Calculated properties

Task: estimate the LDA result for B1 LaSe.
Answer: density of states within about 0.2 eV of the Fermi level 0.577 states/eV per atom, mean Fermi velocity 7.061 10⁵ m/s, shear modulus (Hill average) 35.71 GPa, Young's modulus (Hill average) 93.73 GPa, elastic constant C11 209.8 GPa and elastic constant C12 19.90 GPa

Q: What does mBEEF give for L12 Mn3Pt (Pm-3m) (-1.2% uniaxial strain along [110])?
A: The density of states within about 0.2 eV of the Fermi level is 0.773 states/eV per atom, the mean Fermi velocity is 3.021 10⁵ m/s, the spin polarisation near the Fermi level is -70.37 %, the largest spin moment on one atom is 4.025 μB, the energy relative to the unstrained cell is 1.002 meV/atom and the uniaxial stress, positive in tension is -2.042 GPa.
In the lab, unstrained Mn3Pt (Pm-3m) shows an ordered moment of 3 μB (for Mn, 77 K, neutron powder diffraction).

Q: What does GGA-PBEsol give for AlB<sub>3</sub>P<sub>2</sub>As<sub>2</sub> (P3m1) (-1% isotropic strain within the (0001) plane)?
A: The density of states within about 0.2 eV of the Fermi level is 0.267 states/eV per atom, the energy relative to the unstrained cell is 1.225 meV/atom and the mean in-plane stress, positive in tension is -1.101 GPa.

Task: estimate the GGA-PBEsol result for BaN<sub>2</sub> (C2/c) (in the RaN<sub>2</sub> lattice).
Answer: density of states within about 0.2 eV of the Fermi level 0.495 states/eV per atom

Q: What does HISS give for La<sub>3</sub>As<sub>2</sub>Bi (P-3m1)?
A: The density of states within about 0.2 eV of the Fermi level is 0.070 states/eV per atom.

Q: What does optB88-vdW give for CoWF<sub>6</sub> (R-3)?
A: The density of states within about 0.2 eV of the Fermi level is 0.744 states/eV per atom, the spin polarisation near the Fermi level is -100 % and the largest spin moment on one atom is 2.399 μB.

Task: estimate the LDA result for B19 TiAu (Pmma) (+1.5% biaxial strain in the (001) plane).
Answer: density of states within about 0.2 eV of the Fermi level 1.255 states/eV per atom, mean Fermi velocity 2.576 10⁵ m/s, spin polarisation near the Fermi level 5.23 % and largest spin moment on one atom 0.381 μB
Experimentally, TiAu (Pmma) has an ordered moment of 0.15 μB (for Ti, at 2 K, by neutron diffraction, on a polycrystal).

Task: estimate the HSE result for Ir5Pt (Cmmm) (+1% biaxial strain in the (001) plane).
Answer: density of states within about 0.2 eV of the Fermi level 0.822 states/eV per atom, energy relative to the unstrained cell 5.475 meV/atom and mean in-plane stress, positive in tension 6.017 GPa